Simulation summary

MoB (I41/amd), -2.4% biaxial strain in the (001) plane / TPSS (remark: doubtful: the average over energy may be far from the value at the Fermi level itself, and can even change the other way) / density of states within about 0.2 eV of the Fermi energy 0.317 states/eV per atom
orthorhombic NiGe, strained +3.38% in shear between [001] and [010] / SCAN (remark: doubtful: the k-mesh, or the interpolation on it, may be too coarse) / density of states within about 0.2 eV of the Fermi energy 0.298 states/eV per atom
Na (Im-3m), at 6 GPa / PW91 / density of states within about 0.2 eV of the Fermi energy 0.364 states/eV per atom / mean Fermi speed 11.92 10⁵ m/s / direction-averaged Drude plasma frequency 7.188 eV / ρ_0λ averaged over transport directions 10.97 10⁻¹⁶ Ω m²; vs lab value: Na (bcc, Im-3m) at ambient pressure: plasma energy 5.71 eV (optical)
HfTaC2 (R-3m) / DFT (PBE) / density of states within about 0.2 eV of the Fermi energy 0.284 states/eV per atom / mean Fermi speed 7.384 10⁵ m/s
MnNiTe₂ (manganese nickel telluride) (#160) / rev-vdW-DF2 / density of states within about 0.2 eV of the Fermi energy 0.474 states/eV per atom / mean Fermi speed 4.184 10⁵ m/s / spin polarization near E_F 32.66 % / highest spin moment of any atom 3.244 μB
Zr2HfS6 (I4/mmm), at 6 GPa / r2SCAN meta-GGA / density of states within about 0.2 eV of the Fermi energy 0.083 states/eV per atom
Pd3Cu3Sn2 (Pmm2) / DFT (PBEsol) / density of states within about 0.2 eV of the Fermi energy 0.351 states/eV per atom
TiOHCl (Pmm2), +0.8% biaxial strain in the (001) plane / DFT (PBE) / density of states within about 0.2 eV of the Fermi energy 0.381 states/eV per atom / mean Fermi speed 2.361 10⁵ m/s / spin polarization near E_F -2.52 % / highest spin moment of any atom 0.785 μB
bcc Si / DFT-LDA / density of states within about 0.2 eV of the Fermi energy 0.452 states/eV per atom / mean Fermi speed 18.06 10⁵ m/s
FePt₃B₄ (iron platinum boride) (#8), lattice fixed to that of FeNi₃B₄ / DFT (PBEsol) / density of states within about 0.2 eV of the Fermi energy 0.280 states/eV per atom
CsCl-type LaAg (Pm-3m) / r2SCAN meta-GGA / density of states within about 0.2 eV of the Fermi energy 0.837 states/eV per atom / mean Fermi speed 5.341 10⁵ m/s
intermetallic Ni₂Cu₃Al₅ (#123), strained +1.5% in shear between [001] and [100] / DFT (PBEsol) / density of states within about 0.2 eV of the Fermi energy 0.226 states/eV per atom
intermetallic TaMoIrCo₅ (#38), (001) plane strained biaxially by +3% / r2SCAN meta-GGA (remark: doubtful) / density of states within about 0.2 eV of the Fermi energy 0.762 states/eV per atom / spin polarization near E_F -25.33 % / highest spin moment of any atom 1.379 μB
Cd₃Cu₃P₄ (cadmium copper phosphide) (#111), under 4 GPa pressure / r2SCAN meta-GGA (remark: doubtful) / density of states within about 0.2 eV of the Fermi energy 0.488 states/eV per atom
Mn2PCl (P3m1), spins ferromagnetic / DFT-LDA / density of states within about 0.2 eV of the Fermi energy 0.721 states/eV per atom / mean Fermi speed 1.283 10⁵ m/s / spin polarization near E_F -72.51 % / highest spin moment of any atom 3.540 μB
intermetallic PdNiAu₂Sn₄ (#164) / DFT (PBE) / density of states within about 0.2 eV of the Fermi energy 0.436 states/eV per atom
Y₂BiO₂ (yttrium bismuth oxide) (#139), (001) plane strained biaxially by +1.5% / DFT (PBEsol) (remark: doubtful) / density of states within about 0.2 eV of the Fermi energy 0.123 states/eV per atom
SrVSn2Si2 (Amm2) / DFT (PBEsol) / density of states within about 0.2 eV of the Fermi energy 0.644 states/eV per atom / spin polarization near E_F 41.83 % / highest spin moment of any atom 2.218 μB
W, (001) plane strained biaxially by -4.5% / rVV10 / density of states within about 0.2 eV of the Fermi energy 0.511 states/eV per atom / mean Fermi speed 7.910 10⁵ m/s / strain-induced change in total energy 121.6 meV atom⁻¹ / average in-plane normal stress (+ tensile, − compressive) -26.77 GPa
HfVSi₂ (hafnium vanadium silicide) (#47) / r2SCAN meta-GGA / density of states within about 0.2 eV of the Fermi energy 0.631 states/eV per atom
TaWC₂ (tantalum tungsten carbide) (#166), under uniaxial strain of +1.2% in the [11̄00] direction / DFT (PBE) (remark: doubtful: the k-mesh, or the interpolation on it, may be too coarse) / density of states within about 0.2 eV of the Fermi energy 0.386 states/eV per atom
SbGaAlP3 (Imm2) / DFT (PBEsol) / density of states within about 0.2 eV of the Fermi energy 0.390 states/eV per atom
AgGaSeTe (#8) / WC / density of states within about 0.2 eV of the Fermi energy 0.395 states/eV per atom / mean Fermi speed 6.357 10⁵ m/s
ZrHfGe2Si2 (C2), -2.25% uniaxial strain along [001] / r2SCAN meta-GGA / density of states within about 0.2 eV of the Fermi energy 0.285 states/eV per atom
CoNi₃Ge₂Si₂ (#6), (001) plane strained biaxially by +3% / DFT (PBE) / density of states within about 0.2 eV of the Fermi energy 0.317 states/eV per atom
NbVN₂ (niobium vanadium nitride) (#51), (010) plane strained biaxially by +1.5% / rev-vdW-DF2 / density of states within about 0.2 eV of the Fermi energy 0.304 states/eV per atom
Co₂TlS₂ (cobalt thallium sulfide) (#139) / DFT (PBEsol) / density of states within about 0.2 eV of the Fermi energy 0.646 states/eV per atom / spin polarization near E_F 26.33 % / highest spin moment of any atom 0.751 μB; vs lab value: ordered moment 0.82 μB (for Co, saturated moment per Co)
rock-salt TiN (Fm-3m) / DFT-LDA / density of states within about 0.2 eV of the Fermi energy 0.389 states/eV per atom / mean Fermi speed 7.496 10⁵ m/s / G_H 217.6 GPa / Young's modulus (Voigt–Reuss–Hill average) 534.0 GPa / elastic stiffness constant C11 701.3 GPa / elastic stiffness constant C12 138.1 GPa; vs lab value: shear modulus 173 GPa (Brillouin scattering), Young's modulus 450 GPa (298 K), C11 631 GPa (cubic), C12 165 GPa (cubic)
rocksalt HfN (#225) / DFT (PBE) / density of states within about 0.2 eV of the Fermi energy 0.310 states/eV per atom / mean Fermi speed 10.70 10⁵ m/s / G_H 158.9 GPa / Young's modulus (Voigt–Reuss–Hill average) 399.0 GPa / elastic stiffness constant C12 111.1 GPa / elastic stiffness constant C44 119.5 GPa; vs lab value: shear modulus 202 GPa (cubic), Young's modulus 420 GPa (ceramic, 298 K, 5% porosity), C12 119 GPa (295 K, neutron scattering), C44 150 GPa (295 K, neutron scattering)
HgSnNAs (#160) / DFT (PBEsol) / density of states within about 0.2 eV of the Fermi energy 0.524 states/eV per atom / mean Fermi speed 3.577 10⁵ m/s
intermetallic IrAl₃ (#187) / DFT (PBE) / density of states within about 0.2 eV of the Fermi energy 0.400 states/eV per atom
AuGaSSe (R3m) / PBE+D4 / density of states within about 0.2 eV of the Fermi energy 0.182 states/eV per atom / mean Fermi speed 3.374 10⁵ m/s